Calculated properties

Compound, Space group, System, Functional, Remark, Result, observed
ScSbSeTe₂, "C2/m, No. 12", "atomically thin sheet, 2 layers thick", rVV10, -, computed minimum direct band gap 0.966 eV, -
K₂LiInAs₂(110) slab, "Cmce, No. 64", 9.9 Å thick, HSE12s, -, computed minimum direct band gap 1.347 eV, -
Tl2HgSnTe4, I-42m, "(100) surface, 16.8 Å film", HISS+SOC, -, computed minimum direct band gap 1.133 eV, -
Ga₂Al₃N₅, "I4/mmm, No. 139", -, hybrid DFT (HSE06), -, computed minimum direct band gap 4.341 eV, "Al0.6Ga0.4N (alloy, wurtzite, P63mc): band gap 4.72 eV (film, 295 K, optical transmission)"
Hf₂PtNiSi₂, "R3m, No. 160", -, TASK, -, computed minimum direct band gap 1.673 eV, -
GeS₂, "Fdd2, No. 43", -, hybrid DFT (HSE06), doubtful: it relaxed to a cell whose proportions differ from the given one's by over 8%, computed minimum direct band gap 3.601 eV, -
GaAl₃As₃Sb, "P3m1, No. 156", -, DFT-LDA, doubtful: the gap is so narrow that the bands may be crossed or inverted, computed minimum direct band gap 0.124 eV, -
Mg₃ZnO₄, "P4/nmm, No. 129", -, hybrid DFT (HSE06), -, computed minimum direct band gap 5.320 eV, -
Cd₅S₂Se₃, "Imm2, No. 44", -, HSEsol, -, computed minimum direct band gap 1.468 eV, -
Te₂Se, "R3m, No. 160", "atomically thin sheet, 2 layers thick", HSEsol, -, computed minimum direct band gap 0.948 eV; hole effective mass (harmonic mean over directions) 0.748 m0, -
CdHgZn₃Te₅(112̄0) slab, "R3m, No. 160", 4.4 Å thick, HISS, -, computed minimum direct band gap 3.014 eV, -
Sn2S3Se, C2/m, "sheet, 1 layer", HSE06+D3, -, computed minimum direct band gap 2.072 eV, -
Cd₂ZnWO₆, "P2₁/c, No. 14", -, hybrid DFT (HSE06), -, computed minimum direct band gap 4.037 eV, -
W₄MoS₆Te₄, "Cm, No. 8", "atomically thin sheet, 1-layer", HSE06+D3(BJ), -, computed minimum direct band gap 1.852 eV; hole effective mass (harmonic mean over directions) 0.482 m0, -
WAlO₄(110) slab, "C2/m, No. 12", 14.5 Å thick, r2SCAN+rVV10, -, computed minimum direct band gap 1.083 eV, -
PbHfO₃, "C2/m, No. 12", -, BEEF-vdW, -, computed minimum direct band gap 3.032 eV, "PbHfO3 (perovskite, Pbam): band gap 3.4 eV (optical measurement)"
LiSrP(112̄0) slab, "P6̄m2, No. 187", 10.6 Å thick, HISS, -, computed minimum direct band gap 1.149 eV, -
InGa₄AsSb₄(010) slab, "Cm, No. 8", 4.3 Å thick, HISS, -, computed minimum direct band gap 2.096 eV, -
Cd5SSe4, I-4, "(100) surface, 19.1 Å film", r2SCAN+D3(BJ)-ATM, -, computed minimum direct band gap 0.813 eV, -
Pb₂SnSSe₂(100) slab, "Imm2, No. 44", 8.5 Å thick, vdW-DF, -, computed minimum direct band gap 1.100 eV, -
Na5InO4, Pmmn, "(010) surface, 3.8 Å film", hybrid DFT (HSE06), -, computed minimum direct band gap 2.009 eV, -
ZnWO4, P21/c, "(010) surface, 4.7 Å film", DFT (r2SCAN), -, computed minimum direct band gap 3.390 eV, -
HfO₂(100) slab, "Pmn2₁, No. 31", 6.8 Å thick, HSE12s, -, computed minimum direct band gap 5.262 eV, bulk HfO2 (phase not stated): smallest direct gap 5.9 eV
Cd₄ZnSeTe₄(112̄0) slab, "R3m, No. 160", 8.9 Å thick, DFT (PBEsol), -, computed minimum direct band gap 1.400 eV, -